Formula	Symmetry	Case	experimental value	Functional	Theoretical band gap [eV]
orthorhombic Ge₃Se₄	P2₁2₁2₁	-	-	HSE	1.03
monoclinic AgAuTe₄	P2/c	-	band gap 0 eV (metallic, no gap)	HSE06 with spin-orbit coupling	0.00
(NH4)8Zr(TeBr6)3Br6	Pm-3m	-	-	HSE06+D3	2.33
LiTi2Ir3	P-3m1	-	-	r²SCAN	0.00
orthorhombic Ga₂O₅Sr₂	Pbca	-	-	HSE	4.83
monoclinic argentic oxide	-	-	band gap 0.7 eV (monoclinic)	an optimally tuned hybrid with spin-orbit coupling	0.97
monoclinic Ga₇N₈Sc	Cm	-	-	G0W0 with spin-orbit coupling	3.57
orthorhombic Al₃₂Cu₁₆F	Fmmm	spin polarization neglected	-	r²SCAN	0.00
orthorhombic molybdenum(IV) oxide	Pnma	-	-	r²SCAN+U	0.00
CaPb(BO3)2	R-3	-	-	DD-r²SCANH with spin-orbit coupling	4.86
triclinic Al₂Fe₄Y₃	P1̄	-	-	r²SCAN	0.00
orthorhombic Li₃O₄Os	Cmmm	-	-	r²SCAN	0.00
monoclinic BaO₃Sn₂	C2/c	-	-	HSE06+D3	1.64
monoclinic HfO₅Te	Cc	-	-	r²SCAN	2.11
Pb6(BAs4O16)(AsO4)	P-4	-	-	DD-RSH-CAM with spin-orbit coupling	5.47
O3-type sodium chromium oxide	-	-	-	HSE	4.88